DFT results

Ga$_2$SSe$_2$ (space group Cc) by DFT (r2SCAN) -> a-axis length 11.61 angstrom, unit-cell parameter b 6.630 angstrom, unit-cell edge length c 7.375 angstrom, density 4.490 g/cm^3, lattice angle β of the conventional cell 120.9 deg
K$_3$AuC$_4$N$_4$ (space group R3c) by M06-SX -> calculated energy band gap 5.9 eV
SrLaIr$_2$P$_2$ (space group P$\bar{3}$m1) by PBEsol+SOC (remark: doubtful: it includes the strain energy of another functional's geometry) -> ΔH$_f$ -1.0 eV/atom
eta-AuSn$_4$ (space group Ccce) by hybrid DFT (HSE06) (remark: without LO-TO splitting) -> highest phonon wavenumber at q = 0 (without LO–TO splitting) 142 1/cm
scandium orthoniobate (space group I4$_1$/amd) by hybrid DFT (HSE06) -> calculated energy band gap 5.2 eV [expt.: ScNbO4 (monoclinic wolframite-type, P2/c): band gap = 4.8 eV (powder, UV-vis diffuse reflectance)]
HfTiVN$_3$ (space group P3m1) by HISS -> V/N 10 Å3/atom
CsH$_2$P (space group Cm) by DFT (PBEsol) -> frequency of the lowest Γ-point optical mode (negative values denote imaginary frequencies) 72.42 1/cm, mean electronic dielectric constant ε$_∞$ 4.226, long-wavelength index of refraction (isotropic average) 2.056
ThSF$_2$ (space group Pmmn) by DFT (r2SCAN) -> V/N 16 Å3/atom
TiTa$_2$Ge$_6$ (space group C222) by hybrid DFT (HSE06) -> V/N 16 Å3/atom
HfNbSi$_2$C$_4$ (space group P3m1) by hybrid DFT (HSE06) -> density of states N(E) averaged over approximately E$_F$ ± 0.2 eV 0.331 states/eV per atom
MoRuAl (space group I4mm) by PET-MAD-S 1.6 (machine-learned potential) -> c$_{44}$ 134.9 GPa, VRH Poisson's ratio 0.269, isotropic aggregate V$_P$ 6.046 km/s, polycrystalline transverse sound velocity 3.400 km/s, Debye temperature Θ$_D$ from the average sound velocity 465.1 K
MoRhCu$_2$ (space group P4/mmm) by DFT (r2SCAN) -> ρ$_{0λ}$ within the basal plane 5.684 10⁻¹⁶ Ω m², bulk resistivity × MFP, c direction 10.01 10⁻¹⁶ Ω m²
1T-hafnium disulphide (space group P$\bar{3}$m1) by rVV10 -> frequency of the lowest Γ-point optical mode (negative values denote imaginary frequencies) 136.4 1/cm, lattice thermal conductivity (κ$_{xx}$ + κ$_{yy}$ + κ$_{zz}$)/3 at 300 K 10.37 W m⁻¹ K⁻¹, 300 K lattice thermal conductivity (LTC) transverse to the c axis 14.00 W m⁻¹ K⁻¹, phonon thermal conductivity along the c-axis at 300 K 3.111 W m⁻¹ K⁻¹, directionally averaged lattice thermal conductivity at 300 K without isotope scattering 10.43 W m⁻¹ K⁻¹
Al$_5$Sb$_3$As$_2$ (space group Cm), (001) in-plane biaxial strain of +0.75% by hybrid DFT (HSE06) -> frequency of the lowest Γ-point optical mode (negative values denote imaginary frequencies) 65.14 1/cm
Al$_4$AsSb$_3$ (space group P3m1) by PET-OMat-S (machine-learned potential) (remark: without LO-TO splitting) -> highest phonon wavenumber at q = 0 (without LO–TO splitting) 344 1/cm
WSnS$_2$Se$_2$ (space group P$\bar{6}$m2) by MS2 (remark: doubtful: it includes the strain energy of another functional's geometry) -> ΔH$_f$ -0.3 eV/atom
Sc$_5$Co$_4$Ni (space group P4/mmm), [100] axis strained uniaxially by +2.4% by DFT (r2SCAN) (remark: doubtful: two programs disagree under PBEsol) -> unit-cell edge length c 15.55 angstrom
Ta$_2$Se$_5$ (space group C2/c) by DFT (r2SCAN) -> density 7.244 g/cm^3, average nearest-neighbor distance ⟨d$_{NN}$⟩ 2.437 angstrom, a-axis length 15.77 angstrom, unit-cell parameter b 6.546 angstrom, unit-cell edge length c 6.949 angstrom, lattice angle β of the conventional cell 104.6 deg
KRbNa$_2$Cd$_2$Te$_4$ (space group C222) by vdW-DF-cx -> bulk elastic modulus 20 GPa
BaAuSi (space group Pmma) by DFT (r2SCAN) -> ΔH$_f$ -0.6 eV/atom
EuOH (space group R$\bar{3}$m) by PBEsol+U -> maximum spin magnetic moment on a single atom 5.961 Bohr magnetons
Hg2Cd2Se3Te (space group P-4m2) by PET-OMat-S (machine-learned potential) -> bulk elastic modulus 40 GPa
K2CdSiSe4 (space group I-42m), on the lattice of K2CdSiTe4 by DD-RSH-CAM -> calculated minimum vertical band gap 3.533 eV
GaAl$_6$BN$_8$ (space group P$\bar{4}$m2), (001) in-plane biaxial strain of +2% by DFT (PBEsol) -> frequency of the lowest Γ-point optical mode (negative values denote imaginary frequencies) 201.7 1/cm, lattice thermal conductivity (κ$_{xx}$ + κ$_{yy}$ + κ$_{zz}$)/3 at 300 K 53.76 W m⁻¹ K⁻¹, 300 K lattice thermal conductivity (LTC) transverse to the c axis 55.35 W m⁻¹ K⁻¹, phonon thermal conductivity along the c-axis at 300 K 50.57 W m⁻¹ K⁻¹, directionally averaged lattice thermal conductivity at 300 K without isotope scattering 54.96 W m⁻¹ K⁻¹